DFT results

MgCrRh4Ga2 (space group P4/mmm) / r²SCAN / electronic density of states near the Fermi level (within about 0.4 eV) 0.388 states/eV per atom / isotropic shear modulus μ (Hill approximation) 97.46 GPa / Hill Young's modulus EH 249.8 GPa / largest on-site spin moment 2.797 μB / νH 0.282 / longitudinal wave speed cL in a polycrystal 5.806 km s⁻¹
beta-TeO2 / HSE06+D3 / average volume per atom 15.7 Å^3/atom; vs expt.: volume 15.36 Å³/atom (diffraction)
Hf3TiBi2As2 (space group P-3m1), P-3m1 order with 0% unlike pairs / vdW-DF-cx (remark: doubtful: it includes the strain energy of another functional's geometry) / energy relative to the P3m1 ordering 3.222 meV atom⁻¹
chalcopyrite CuInS2 / PBEsol / average volume per atom 20.8 Å^3/atom; vs expt.: volume 21.20 Å³/atom (diffraction)
C14H10 (space group P21), at 3 GPa / non-SCC DFTB+LJ (tight binding) / theoretical band-gap energy 3.28 eV
Ba2SrRuS6 (space group I4/m), at 1.5 GPa / PBEsol / length of lattice vector a 6.424 Å / c-axis length 11.39 Å / ρ 4.633 g/cc / mean NN distance 2.518 Å / shortest bond length from Sr to its first coordination sphere 2.772 Å / longest Sr bond length in the first coordination shell 3.142 Å
NaAgMnTe2 (space group Cm) / MACE-MPA-0 (machine-learned potential) / average volume per atom 28.7 Å^3/atom
Pb3CdS4 (space group R-3m), on the lattice of Pb3CdSe4 / PBEsol / stiffness matrix element C44 -1.96 GPa